Simulation summary

According to r2SCAN, hexagonal Fe3Ge(21-30) surface has a surface energy of 1.70 J/m².
According to r2SCAN+rVV10, monoclinic Ag8Li2Mg5Pb5S20(011) surface (C2) (remark: may be polar) has a surface energy of 0.54 J/m².
At the r2SCAN+U level, HfW7O24 (P-1) shows a volume of 14.1 Å³ per atom.
According to r2SCAN+U, trigonal BaMnO8S2(10-12) surface (P321) has a surface energy of 0.46 J/m².
At the DD-RSH-CAM with spin-orbit coupling level, rhombohedral Al4CdP4Se (R3m) shows a computed band gap of 2.42 eV.
At the r2SCAN level, hexagonal La5Sn3 (P6_3/mcm) shows a density of 6.27 g/cm³, an energy above competing phases of -10 meV/atom, a cohesive energy of 4.51 eV/atom and a states at Fermi level of 0.56 per eV per atom.
At the r2SCAN+rVV10 level, trigonal Ba2La4N3O3 (P-3m1) shows a net magnetic moment of 0.00 μB per atom.
According to r2SCAN, monoclinic Mn2PbPd5 (C2/m) has a shear modulus of 52 GPa and a Young's modulus of 138 GPa.
According to r2SCAN, the (101) surface of Y2Co2BeSi (C2/m) has a work function of 2.42 eV.
According to r2SCAN+rVV10, orthorhombic Co2GaSbTa2(011) surface (Pmc2_1) has a surface energy of 1.86 J/m².
At the r2SCAN level, hexagonal InN2Ta (P6_3/mmc) shows a volume of 11.5 Å³ per atom.
At the HSE06 level, tetragonal CdCs2O2 (I4/mmm) shows a computed least direct gap of 3.15 eV.
According to r2SCAN, MnFeCo (P21/m) has a volume of 12.2 Å³ per atom.
According to r2SCAN+rVV10, KLaAuAs (P4/mmm) has a shear modulus of 21 GPa and a Young's modulus of 54 GPa.
According to r2SCAN, monoclinic KN2V (C2/c) has a mean surface energy of the equilibrium shape of 0.50 J/m², a share of the equilibrium shape on its main form of face of 68 %, a flatness of the equilibrium shape of 4.88, an elongation of the equilibrium shape of 1.21, a sphericity of the equilibrium shape of 0.61 and a formation energy of a 5 nm particle of -0.824 eV per atom.
At the HSE06 level, monoclinic O7RaSi3 (P2_1) shows a net magnetic moment of 0.00 μB per atom.
At the the study of doping limits (r2SCAN, against HSE06's band edges) level, rhombohedral BiKO3 (R-3) shows a p-type doping limit above the valence-band top of 1.91 eV and a n-type doping limit below the conduction-band bottom of -1.52 eV.
According to G0W0@r2SCAN (with r2SCAN's spin-orbit coupling added), ZnGeO3 (C2/c) has a computed least direct gap by G0W0 with spin-orbit coupling of 4.82 eV and a computed excess of the least direct gap over the band gap by G0W0 with spin-orbit coupling of 0.12 eV.
At the r2SCAN+U level, CaV2O4 (P21/c) shows a volume of 10.6 Å³ per atom. Experimentally, CaV2O4 (Pnma) has a volume of 10.54 Å³/atom (diffraction).
At the r2SCAN level, orthorhombic AlGeSi4Ti3 (Cmcm) shows a net magnetic moment of 0.00 μB per atom.
According to r2SCAN, monoclinic ordered Mg0.75Zn0.25O (Cm) has a formation energy of -2.62 eV per atom.
At the r2SCAN level, tetragonal Ag2NaO4 (I4_1/a) shows a density of 5.37 g/cm³, an energy above competing phases of 195 meV/atom, a cohesive energy of 2.93 eV/atom and a states at Fermi level of 0.52 per eV per atom.
According to r2SCAN, tetragonal CuInP4Si2(211) surface (I-4) has a surface energy of 1.06 J/m².
According to r2SCAN, tetragonal Ni2SnTi (P4/mmm) has a volume of 14.5 Å³ per atom. When Ni2SnTi (Fm-3m) is measured, the volume is 14.11 Å³/atom (diffraction).
At the r2SCAN level, orthorhombic Li5P3Ti(010) surface (Imm2) shows an ionization potential of 4.39 eV.
According to r2SCAN+rVV10, In7Te8I5 (P1) has a density of 5.30 g/cm³, an energy above competing phases of 23 meV/atom and a cohesive energy of 2.77 eV/atom.
According to r2SCAN+rVV10, rhombohedral ordered Cs0.5Li0.5YGeS3 (R-3) has a density of 3.35 g/cm³ and a cohesive energy of 4.57 eV/atom.
At the HSEsol level, orthorhombic AgS24Sc23Te12 (Pmm2) shows a net magnetic moment of 0.00 μB per atom.
At the r2SCAN+rVV10 level, a neutral Er vacancy in Er2RhSi3 (Fddd) (remark: 4f moments left out) shows a change of the net moment by a vacancy of 0.00 μB.
According to r2SCAN, Si12O23 (P2) has a shear modulus of 30 GPa and a Young's modulus of 67 GPa.
According to r2SCAN, TaO2 (I41/a) has a volume of 11.7 Å³ per atom. Experiment gives it a volume of 11.31 Å³/atom (diffraction).
According to HSE06, AgMo3O10 (P2/c) has a computed band gap of 2.09 eV.